Computed values

compound & space group & system & theory & remark & result & expt. \\
\hline
MgCdSSe & Pmm2, #25 & - & PBEsol & - & minimum optical phonon frequency ω$_{min}$ at the Γ point (imaginary modes negative) 61.84 cm⁻¹; mean high-frequency relative permittivity 5.522; n$_{∞}$ (orientational average) 2.350 & - \\
Al$_{11}$PtTa$_{4}$ & C222, #21 & - & EAM (force field) & doubtful: it relaxed to a cell whose proportions differ from the given one's by over 8% & atomic volume 17.8 Å3/atom & - \\
ZrN & P$\bar{6}$m2, #187 & - & optB86b-vdW & - & formation enthalpy -1.60 eV per atom & ZrN (Fm-3m): formation enthalpy = -365.5 kJ/mol (298 K) \\
NbHfSiGe & Pmmm, #47 & - & rSCAN & doubtful: it includes the strain energy of another functional's geometry & formation enthalpy -0.35 eV per atom & - \\
OsMoTa$_{2}$ & Fm$\bar{3}$m, #225 & (001)-plane biaxial strain: -1.5% & PBE & - & minimum optical phonon frequency ω$_{min}$ at the Γ point (imaginary modes negative) 157.5 cm⁻¹ & - \\
Ni$_{2}$CuO$_{3}$ & I4/mmm, #139 & - & PBE & - & unit-cell parameter a 2.930 Å; cell parameter along the c axis 13.20 Å; crystallographic density D$_{x}$ 6.707 g/cm^3; mean nearest-neighbour (NN) spacing 2.063 Å & - \\
triclinic CaGe$_{2}$O$_{5}$ & - & uniaxial [010] strain of +1.5% & rigid-ion Morse (force field) & - & atomic volume 11.8 Å3/atom & unstrained CaGe2O5 (P-1): volume = 11.35 Å³/atom (diffraction) \\
ordered Mg$_{0.2}$Zn$_{0.8}$S & R3m, #160 & under uniaxial strain of -3.6% in the [11$\bar{2}$0] direction, other dimensions fixed & PBEsol & - & ΔE vs. the undeformed cell 10.37 meV/atom; tension-positive uniaxial stress -4.519 GPa & - \\
Ge$_{3}$Si$_{8}$C & Cm, #8 & - & GFN1-xTB (tight binding) & - & minimum optical phonon frequency ω$_{min}$ at the Γ point (imaginary modes negative) -118.8 cm⁻¹ & - \\
ordered Sn$_{0.375}$Si$_{0.125}$Ge$_{0.5}$ & R3, #146 & (0001)-plane biaxial strain: +2% & PBE & - & N(E) within ~0.2 eV of E$_{F}$ 0.373 states/eV per atom; ΔE vs. the undeformed cell 4.084 meV/atom; ⟨σ$_{∥}$⟩ (tension positive) 1.360 GPa & - \\
ordered W$_{0.75}$Mo$_{0.25}$S$_{2}$ & Pmm2, #25 & -3.6% (010) biaxial strain, out-of-plane dimension fixed & LDA & - & ΔE vs. the undeformed cell 47.07 meV/atom; ⟨σ$_{∥}$⟩ (tension positive) -13.44 GPa & - \\
WTa$_{5}$N$_{3}$ & Cm, #8 & (100)-plane biaxial strain: -3% & PET-OMAD-S (machine-learned potential) & - & atomic volume 12.5 Å3/atom & - \\
HSnPO$_{3}$ & - & two-dimensional crystal & LDA & - & calculated E$_{g}$ 3.97 eV & - \\
Ni$_{2}$La$_{3}$ & R$\bar{3}$, #148 & - & PET-OMat-S (machine-learned potential) & - & atomic volume 25.5 Å3/atom & - \\
GaCuSe$_{2}$ & P4/mmm, #123 & uniaxial [001] strain of +3% & PET-MAD-S 1.6 (machine-learned potential) & - & atomic volume 18.4 Å3/atom & unstrained GaCuSe2 (I-42d): volume = 21.76 Å³/atom (293 K, diffraction) \\
SnMgN$_{2}$ & R3m, #160 & (11$\bar{2}$0)-plane biaxial strain: +3% & PBEsol & - & ΔE vs. the undeformed cell 18.08 meV/atom; ⟨σ$_{∥}$⟩ (tension positive) 6.799 GPa & - \\
SnZrSe$_{4}$ & - & two-dimensional crystal, +1.2% in-plane uniaxial strain perpendicular to the shortest lattice vector & LDA & - & calculated E$_{g}$ 0.00 eV & - \\
Ge$_{2}$CO$_{2}$ & I$\bar{4}$m2, #119 & - & revPBE & - & m$_{e}$* 0.28 m_e & - \\
Fe7Co & P2/m & +1.6% biaxial strain in the (100) plane & PBE & - & longest Co bond length in the first coordination shell 2.489 Å; strain perpendicular to the (100) plane -1.045 % & - \\
hcp Re & P6$_{3}$/mmc, #194 & (0001)-plane biaxial strain: +1.5% & EAM (force field) & - & ΔE vs. the undeformed cell 15.10 meV/atom; ⟨σ$_{∥}$⟩ (tension positive) 10.78 GPa & - \\
ZrGe$_{2}$SiO$_{8}$ & C2, #5 & (001)-plane biaxial strain: +3% & PBEsol & - & unit-cell parameter a 7.627 Å; cell parameter along the b axis 7.568 Å; cell parameter along the c axis 7.494 Å; crystallographic density D$_{x}$ 3.014 g/cm^3; mean nearest-neighbour (NN) spacing 1.712 Å; smallest first-neighbour distance of germanium 1.737 Å & - \\
ZrSi$_{2}$O$_{6}$ & C222, #21 & - & r2SCAN & - & longest Zr bond length in the first coordination shell 1.953 Å & - \\
K$_{2}$SBr$_{3}$I$_{3}$ & R3m, #160 & - & PBEsol & - & crystallographic density D$_{x}$ 4.025 g/cm^3; mean nearest-neighbour (NN) spacing 2.824 Å; unit-cell parameter a 7.573 Å; cell parameter along the c axis 18.21 Å; mean distance between the sulfur site and the 6 closest atoms 2.597 Å & - \\
Rb$_{2}$SeCl$_{3}$I$_{3}$ & R3m, #160 & pressure: 4 GPa & PBE+D3(BJ) & doubtful & m$_{e}$* 0.24 m_e & - \\
LiIn & Pm-3m & - & PBE & - & crystallographic density D$_{x}$ 5.165 g/cm^3; mean nearest-neighbour (NN) spacing 2.941 Å; unit-cell parameter a 3.395 Å; mean distance between the lithium site and the 8 closest atoms 2.941 Å & LiIn (Fd-3m): density = 5.158 g/cm³ (single crystal, 293 K) \\
CdCl$_{2}$ & R$\bar{3}$m, #166 & (0001)-plane biaxial strain: +3% & HSE06@PBE & - & calculated minimum direct band gap 4.555 eV & unstrained CdCl2 (R-3m): band gap = 6.4 eV (single crystal, near-normal-incidence reflectance) \\
anatase-type ZrO2 & I41/amd & -0.75% uniaxial strain along [001] & GW (G0W0 from PBEsol) & - & calculated minimum direct band gap 5.951 eV & unstrained ZrO2 (monoclinic, P21/c): smallest direct gap = 5.3 eV (electron energy loss spectroscopy) \\
SnHfO$_{4}$ & P2/c, #13 & - & mBJ & doubtful & hole conductivity effective mass (directional harmonic mean) 4.410 m_e & - \\
W3MoGeSi7 & Cm & - & SevenNet-l3i5 (machine-learned potential) & - & minimum optical phonon frequency ω$_{min}$ at the Γ point (imaginary modes negative) 103.7 cm⁻¹ & - \\
AlCuAg$_{2}$ & P3m1, #156 & - & LDA & - & N(E) within ~0.2 eV of E$_{F}$ 0.204 states/eV per atom & - \\
GaS & - & two-dimensional crystal, +3% in-plane uniaxial strain perpendicular to the shortest lattice vector & PBE & - & calculated E$_{g}$ 2.04 eV & - \\
Zn2SSe & P-4m2 & - & PBEsol & - & elastic stiffness constant C$_{33}$ 97.64 GPa; elastic stiffness constant C$_{44}$ 43.21 GPa; VRH Poisson's ratio 0.309; longitudinal sound velocity v$_{l}$ (polycrystalline) 4.853 km/s; polycrystalline transverse sound velocity 2.552 km/s; Θ$_{D}$ (elastic) 309.2 K & - \\